β-SrCN₂ by r²SCAN+D4 => mean atomic volume 17.1 Å3/atom [lab value: volume = 17.12 Å³/atom (293 K, diffraction)]
ZnAl₂O₄ spinel by r²SCAN+D3 => G (polycrystalline average) 111 GPa, aggregate Young's modulus 283 GPa, Poisson's ratio (polycrystalline average) 0.282, c11 310 GPa, c12 170 GPa, c13 170 GPa [lab value: shear modulus = 95.1 GPa (gahnite, Voigt-Reuss-Hill average, Brillouin scattering), Young's modulus = 230 GPa (ceramic), C11 = 295 GPa (spinel, single crystal, 298 K, Brillouin scattering), C12 = 163 GPa (spinel, single crystal, 298 K, Brillouin scattering)]
Fe₂As (P4/nmm) by PBE0 => lattice constant a 3.742 angstrom, cell parameter along the c axis 6.129 angstrom [lab value: a = 3.627, c = 5.973 Å (Cu2Sb type)]
orthorhombic PdSe₂ (Pbca) by vdW-DF2 (remark: without LO-TO splitting) => maximum zone-center phonon frequency (no LO-TO splitting) 226 cm⁻¹ [lab value: highest zone-centre phonon = 271.5 cm⁻¹ (orthorhombic puckered pentagonal layered, 300 K, Raman)]
scheelite-type LiGdF₄ by r²SCAN+rVV10 => Gd spin moment 6.87 μ_B
1T-ZrS₂ by r²SCAN+D4 => mean atomic volume 23.2 Å3/atom
triclinic Ag₂Mo₂O₇ by r²SCAN+D3 (remark: of the electrons alone, at long wavelengths) => index of refraction 2.37, double refraction 0.254
γ-Ge₃N₄ by BEEF-vdW => bulk modulus B0 205 GPa [lab value: bulk modulus = 295 GPa (powder, high-pressure equation of state)]
CsB3O5 (P212121) by r²SCAN+rVV10 => formation enthalpy -2.63 eV per atom
Nd₃Ga₃Ge₂O₁₀S₃ (P6̄2c) by DFT (LDA) => lattice constant a 9.905 angstrom, cell parameter along the c axis 7.252 angstrom [lab value: a = 10.016, c = 7.337 Å (hexagonal, single crystal)]
Sr5Nb4O15 (P-3c1) by r²SCAN+D3 => electronic contribution to the dielectric constant 4.50
KCl by PBE0 => mean atomic volume 31.9 Å3/atom [lab value: volume = 30.94 Å³/atom (diffraction)]
Cr₃Si (Pm3̄n) by DFT-r2SCAN => calculated energy band gap 0.00 eV [lab value: band gap = 0 eV (A15, metallic, no gap)]
wurtzite BeO (P6₃mc) by r²SCAN0 (remark: of the electrons alone, at long wavelengths) => index of refraction 1.69, double refraction 0.0147 [lab value: refractive index = 1.71 (average index), size of the birefringence = 0.015 (bromellite, at 589 nm)]
NaCl-type RbBr by DFT (LDA) => G (polycrystalline average) 8.16 GPa, aggregate Young's modulus 21.3 GPa, Poisson's ratio (polycrystalline average) 0.307, c11 46.1 GPa, c12 4.6 GPa, c13 4.6 GPa [lab value: shear modulus = 6.5 GPa (298 K, Hill average of single-crystal elastic constants, ultrasonic), Young's modulus = 16.71 GPa (NaCl structure, polycrystal, 298 K, Voigt-Reuss-Hill average of single-crystal constants, from single-crystal elastic constants), Poisson's ratio = 0.298 (NaCl structure, polycrystal, 298 K, Voigt-Reuss-Hill average of single-crystal constants, from single-crystal elastic constants), C11 = 31.51 GPa (300 K), C12 = 4.8 GPa (NaCl type, single crystal, 298 K)]
α-Zr (P6₃/mmc) by B3LYP => ΘD 322 K [lab value: Debye temperature = 290 K (compiled low-temperature limit)]
hexagonal LuMnO₃ (P6₃cm) by DFT-r2SCAN => G (polycrystalline average) 80.9 GPa, Poisson's ratio (polycrystalline average) 0.296, c12 123 GPa, c13 122 GPa, c33 338 GPa, c66 58.9 GPa
Ni3(BO3)2 (Pnnm) by PBE0 => calculated minimum direct energy gap 5.79 eV
half-Heusler TiCoSb by DFT-PBE => net magnetization 0.00 Bohr magnetons per atom
CsPbI₂Br (Pnma), geometry optimized at the r²SCAN+rVV10 level by DFT-HSE06 => calculated energy band gap 2.38 eV
alpha-AgGaO₂ by LAK => bulk modulus B0 144 GPa [lab value: bulk modulus = 172 GPa (delafossite, powder, high-pressure X-ray diffraction)]
Ti₂GeC MAX phase (P6₃/mmc) by revPBE+D3 => c33 335 GPa, c44 147 GPa, c66 119 GPa
spinel CoCr₂O₄ (Fd3̄m) by vdW-DF-cx => mean atomic volume 10.0 Å3/atom [lab value: volume = 10.34 Å³/atom (diffraction)]
Heusler Ru₂MnGa by r²SCAN0 => Mn spin moment 3.82 μ_B